Sn2CsI5 (space group Cmmm, orthorhombic) by r2SCAN+rVV10 => atomic volume 44.5 A^3/atom
K4ZnBi2 (space group R-3m) by HSE06+D3 => atomic volume 41.5 A^3/atom [experiment: K4ZnBi2 (C2221): volume 40.82 Å³/atom (293 K, diffraction)]